{"compound": "Y3Ru", "space_group": "Pnma", "method": "DFT (r2SCAN)", "incompressibility [GPa]": 62}
{"compound": "AlO₄Ta", "space_group": "C2/m", "method": "DFT (r2SCAN)", "incompressibility [GPa]": 202}
{"compound": "As₃H₂Mg₃NaO₁₂", "space_group": "C2/c", "method": "DFT (r2SCAN)", "incompressibility [GPa]": 99}
{"compound": "CuInMg₆", "space_group": "I4/mmm", "method": "DFT (r2SCAN)", "incompressibility [GPa]": 46}
{"compound": "CrO₄Ta", "space_group": "P2₁/c", "method": "r2SCAN+U", "incompressibility [GPa]": 231, "experiment": "CrO4Ta (alloy, P42/mnm): bulk modulus 181 GPa"}
{"compound": "Br₉In₇", "space_group": "Pa3̄", "method": "r2SCAN+rVV10", "incompressibility [GPa]": 18}
{"compound": "CaPdRhSn", "space_group": "F4̄3m", "method": "DFT (r2SCAN)", "incompressibility [GPa]": 112}
{"compound": "Ba2SnTe3", "space_group": "P-3m1", "method": "r2SCAN+rVV10", "incompressibility [GPa]": 36}
{"compound": "CFe₆W₆", "space_group": "Fd3̄m", "method": "DFT (r2SCAN)", "incompressibility [GPa]": 265}
{"compound": "BaGeO3", "space_group": "P-1", "method": "DFT (r2SCAN)", "incompressibility [GPa]": 50}
{"compound": "HfNZr₃", "space_group": "Pmn2₁", "method": "DFT (r2SCAN)", "incompressibility [GPa]": 126}
{"compound": "BaBi₂In", "space_group": "C2/c", "method": "r2SCAN+rVV10", "incompressibility [GPa]": 31}
{"compound": "Pd13Te2", "space_group": "P-1", "method": "DFT (r2SCAN)", "incompressibility [GPa]": 159}
{"compound": "MgO₆WZn₂", "space_group": "R3", "method": "DFT (r2SCAN)", "incompressibility [GPa]": 157}
{"compound": "Al₃Rh₄Zn", "space_group": "Pmmm", "method": "DFT (r2SCAN)", "incompressibility [GPa]": 211}
{"compound": "Sc2Pt9Sb", "space_group": "P4/mmm", "method": "DFT (r2SCAN)", "incompressibility [GPa]": 215}
{"compound": "Br₃CdRb", "space_group": "Pnma", "method": "r2SCAN+rVV10", "incompressibility [GPa]": 22}
{"compound": "Zr3Ir2PdZnAl2", "space_group": "Amm2", "method": "DFT (r2SCAN)", "incompressibility [GPa]": 163}
{"compound": "RuTa₁₁", "space_group": "Immm", "method": "DFT (r2SCAN)", "incompressibility [GPa]": 213}
{"compound": "Co₂GaScY", "space_group": "Imm2", "method": "DFT (r2SCAN)", "incompressibility [GPa]": 97}
{"compound": "antiperovskite CTlY₃", "method": "DFT (r2SCAN)", "incompressibility [GPa]": 83}
{"compound": "CuPt₂Sn₄", "space_group": "R3̄m", "method": "DFT (r2SCAN)", "incompressibility [GPa]": 105}
{"compound": "O₆PtRhSr", "space_group": "P312", "method": "DFT (r2SCAN)", "incompressibility [GPa]": 103}
{"compound": "TlGeI3", "space_group": "Pnma", "method": "r2SCAN+rVV10", "incompressibility [GPa]": 22}